GGA-PBEsol predicts that PdAu4Al [Amm2] has a density of electronic states g(E) within roughly 0.2 eV on either side of the Fermi level of 0.341 states/eV per atom, a VRH shear modulus G of 29.71 GPa, an E$_{VRH}$ of 84.24 GPa, a Hill-averaged Poisson ratio of 0.418, an isotropic aggregate V$_P$ of 3.646 km s⁻¹ and a speed of sound (shear waves, polycrystal) of 1.370 km s⁻¹. PET-OMat-S (machine-learned potential) predicts that TiNb2Si6 [C222] has a K$_0$ of 161 GPa. HSE predicts that the neutral ruthenium self-interstitial (Ru$_{\mathrm{i}}$) in CaRuB [P4/nmm] (relative to the pure elements, supercell of 24 atoms) (remark: doubtful: it includes the strain energy of another functional's geometry) has a defect formation energy of 1.3 eV. TM gives a free-standing 2D crystal of Li$_2$OsCl$_6$ [R-3] (2-layer-thick film) a magnetic moment of 0.2 μB/atom. GGA-PBEsol predicts that Ti$_2$Ni$_9$Sb [P4/mmm] has a density of electronic states g(E) within roughly 0.4 eV on either side of the Fermi level of 0.476 states/eV per atom. r²SCAN+SOC predicts that MoPt$_2$Ag [P4/mmm] has a mean atomic volume of 16 Å³/atom. HISS gives NbCuTe$_2$(001) surface [P2$_1$/m] (6.9-Å-thick slab) a workfunction of 4.5 eV. PBEsol+D3 predicts that MgCdZn$_4$S$_6$ [Cm] (remark: doubtful: it includes the strain energy of another functional's geometry) has a mixing energy relative to MgZn$_2$S$_3$ and CdZn$_2$S$_3$ in the Cmc21 structure of 0.422 meV/atom. HSE gives MgCd$_5$Te$_6$(010) surface [Cm] (20.6-Å-thick slab) an average nearest-neighbor distance of 2.805 Å, a vertical distance between the film's topmost and bottommost nuclei of 18.95 Å and a minimum interatomic distance of 2.770 Å. DFT-LDA predicts that the neutral sulfur self-interstitial (S$_{\mathrm{i}}$) in Pb$_7$STe$_6$ [C2/m] (relative to the pure elements, supercell of 42 atoms) has a defect formation energy of 1.0 eV. GGA-PBEsol gives Ta$_2$MoO$_6$(001) surface [P4$_2$/mnm] (12.8-Å-thick slab) a workfunction of 3.8 eV. HSE predicts that TaNbMoMn(110) surface [F-43m] (4.4-Å-thick slab) (remark: doubtful: it includes the strain energy of another functional's geometry) has a surface formation energy of 3.0 J m⁻². PET-OMat-S (machine-learned potential) gives Cl substituting for S (next to 2 Mo and 1 Nb) in NbMo3S3Se5 [Cm] (1 in 6) (remark: doubtful: it includes the strain energy of another functional's geometry) a substitutional energy of -0.3 eV. r²SCAN predicts that Sn$_4$Si$_3$C [Cm] has a mean atomic volume of 24 Å³/atom. HISS gives a neutral Si-on-Mo antisite in MoSi2C3 [P63mc] (48-atom cell) a density of electronic states g(E) within roughly 0.4 eV on either side of the Fermi level of 0.209 states/eV per atom. HSE predicts that the (110) surface of SnSSe [F-43m] (9.4 Å film) has a surface formation energy of 0.4 J m⁻². DFT-LDA gives the (110) surface of Ti2Ni2AlBi [I-42d] (8.3 Å film) (remark: doubtful: it includes the strain energy of another functional's geometry) a surface formation energy of 1.9 J m⁻². r²SCAN gives hydrogen at the oxygen position (HO) (site 1 of 6) in Bi$_2$S$_3$O$_{12}$ [C2/c] (1 out of 24) a calculated widest DOS gap near the Fermi level E$_F$ of 2.422 eV and a calculated energy gap between occupied and unoccupied states of 1.612 eV. GGA-PBEsol gives MgZrPdZn(110) surface [F-43m] (18.3-Å-thick slab) a workfunction of 3.9 eV. r²SCAN gives magnesium at the calcium position (MgCa) in Ca$_2$Rh$_3$Pt [R-3m] (1 out of 8) a unit-cell parameter a of 5.279 Å, a cell parameter along the c axis of 13.13 Å, an average bond length at the dopant site (16 nearest neighbors) of 3.110 Å and a lattice volume change on a per-atom basis of -1.129 %. Measurements on Ta3Au (Pm-3n) find a volume of 17.78 Å³/atom (diffraction). GGA-PBEsol gives A15 Ta3Au [Pm-3n] a mean atomic volume of 17 Å³/atom. HSE06+D3 gives ordered Hf$_{0.5}$Zr$_{0.25}$Ti$_{0.25}$Se$_2$ [C2/m] a calculated bandgap of 0.7 eV. GGA-PBEsol predicts that Ti$_2$Ru$_3$Al(101) surface [P4/mmm] (8.6-Å-thick slab) has a surface formation energy of 3.1 J m⁻². HSE predicts that CaPbOPo [P4/nmm] has a unit-cell parameter a of 4.777 Å, a cell parameter along the c axis of 9.278 Å, a density of 7.406 g/cm^3, an average nearest-neighbor distance of 2.555 Å, a nearest-neighbor distance averaged over Pb atoms of 2.538 Å and a nearest-neighbor distance averaged over Ca atoms of 2.180 Å. rVV10 gives a free-standing 2D crystal of SnHgSe$_2$ [R3m] (1L) a ΔE$_f$ of -0.1 eV atom⁻¹. GGA-PBEsol predicts that a neutral W vacancy in scheelite-type BaWO4 [I41/a] (24-atom cell) has a net μ$_{spin}$ per cell of 6 Bohr magnetons and a largest single-site spin moment (m$_{max}$) of 1.320 Bohr magnetons. HSE predicts that a (001) thin film of Sr$_2$Sn (≈10-Å-thick layer) has a calculated bandgap of 0.4 eV. MACE-MPA-0+D3(BJ) (machine-learned potential) gives U$_2$SO$_3$Cl$_4$ [R3m] (remark: doubtful: the cell and its end members may not have kept one structure) a mixing energy relative to UO$_2$Cl$_2$ and US$_2$Cl$_2$ in the R-3m structure of 32.59 meV/atom. GGA-PBEsol gives a neutral Yb vacancy in YbP [Fm-3m] (32-atom cell, Yb-rich) a defect formation energy of 6.0 eV. HISS predicts that Fe$_3$Pt(100) surface [I4/mmm] (7.3-Å-thick slab) (remark: doubtful: the run may have ended in a false, metastable or unconverged electronic or spin state) has a magnetic moment of 2.5 μB/atom. GGA-PBEsol predicts that Au$_2$In(101) surface [I4/mcm] (11.4-Å-thick slab) has a surface formation energy of 0.9 J m⁻². r²SCAN predicts that Sr substituting for K (10-fold site) in K5PdO2Br [P4/mmm] (1 in 20) has a unit-cell parameter a of 5.276 Å, a cell parameter along the c axis of 9.094 Å, an average bond length at the dopant site (2 nearest neighbors) of 2.329 Å and a lattice volume change on a per-atom basis of 0.511 %.